First-principles data

- MnCo<sub>3</sub>Ga<sub>4</sub> [P4/mmm]: HISS (remark: doubtful) volume 13.9 Å³ per atom
- In<sub>3</sub>AsSb<sub>2</sub> [P3m1]: LDA volume 31.7 Å³ per atom
- SiC (silicon carbide) [P3m1], under uniaxial strain of +3% in the [11-20] direction: HISS volume 10.3 Å³ per atom [lab value: unstrained SiC (51-layer polytype, R3m): volume = 10.34 Å³/atom (diffraction)]
- Ti<sub>2</sub>PtPd [P4/mmm]: r2SCAN volume 15.3 Å³ per atom
- Li<sub>2</sub>LaGaO<sub>4</sub> [I-42m]: HSE06 volume 11.5 Å³ per atom
- Ba2SrCaCd [P4/mmm]: r²SCAN+SOC volume 55.6 Å³ per atom
- L12 TiAl3 [Pm-3m]: HISS+SOC volume 15.3 Å³ per atom
- Ti<sub>5</sub>Co [P4/mmm]: PBEsol volume 15.2 Å³ per atom
- Cr<sub>2</sub>S<sub>3</sub>Se [P3m1], at p = 8 GPa: rVV10 volume 15.5 Å³ per atom
- CaTi<sub>2</sub>Ir<sub>2</sub> [I4/mmm]: MACE-MPA-0 (machine-learned potential) volume 19.6 Å³ per atom
- Ba2As [I4/mmm], +1.5% biaxial strain in the (100) plane: MACE-MPA-0 (machine-learned potential) volume 39.6 Å³ per atom [lab value: unstrained Ba2As (I4/mmm): volume = 38.07 Å³/atom (diffraction)]
- Nb2CuRh [C2/m]: vdW-DF3-opt2 volume 15.1 Å³ per atom